Calculated properties

formula & space group & case & expt. & theory & remark & result \\
\hline
Pb3Ge2Sn & P3m1 & - & - & PW91 & - & density of states within about 0.2 eV of the Fermi level 0.204 states/eV per atom \\
LiMnAs & P4/nmm & - & LiMnAs (tetragonal, antiferromagnetic, P4/nmm): ordered moment 3.72 μB (for Mn, 1.6 K, neutron powder diffraction) & DFT-PBE & - & density of states within about 0.2 eV of the Fermi level 0.460 states/eV per atom; spin polarisation near the Fermi level 6.78 %; largest spin moment on one atom 1.730 μB \\
EuAl4 & I4/mmm & - & - & DFT-PBE & doubtful & density of states within about 0.2 eV of the Fermi level 0.399 states/eV per atom; spin polarisation near the Fermi level 31.38 % \\
LaNi2Ge2 & I4/mmm & - & - & DFT-PBE & - & density of states within about 0.2 eV of the Fermi level 0.797 states/eV per atom \\
AuIn & R-3m & - & - & LDA+SOC & - & density of states within about 0.2 eV of the Fermi level 0.356 states/eV per atom \\
VPdGe & P4/nmm & - & - & rSCAN & - & density of states within about 0.2 eV of the Fermi level 0.915 states/eV per atom \\
Ni3Cu3Al2 & R3m & P = 3 GPa & - & DFT (LDA) & - & density of states within about 0.2 eV of the Fermi level 0.478 states/eV per atom \\
GaBAsSb & Pmm2 & +3% uniaxial strain along [100], other dimensions held & - & AM05 & doubtful & density of states within about 0.2 eV of the Fermi level 0.041 states/eV per atom \\
TaHfC2 & P63mc & - & - & DFT-PBE & doubtful & density of states within about 0.2 eV of the Fermi level 0.392 states/eV per atom \\
Pt2SSeTe2 & Pm & +2% biaxial strain in the (001) plane, other dimensions held & - & r2SCAN+rVV10 & - & density of states within about 0.2 eV of the Fermi level 0.266 states/eV per atom; energy relative to the unstrained cell 7.351 meV/atom; mean in-plane stress, positive in tension 2.595 GPa \\
HfZr4C2N3 & R3m & P = 8 GPa & - & r2SCAN+rVV10 & doubtful & density of states within about 0.2 eV of the Fermi level 0.221 states/eV per atom \\
Ru2PtNi & P4/mmm & -1.2% strain applied along the [100] axis & - & DFT-PBE & - & density of states within about 0.2 eV of the Fermi level 1.671 states/eV per atom; mean Fermi velocity 3.014 10⁵ m/s; energy relative to the unstrained cell 1.826 meV/atom; uniaxial stress, positive in tension -3.311 GPa \\